Simulation summary

manganese distannide in I4/mcm by r2SCAN → cell volume per atom 21.1 Å3/atom; vs expt.: volume = 20.13 Å³/atom (diffraction)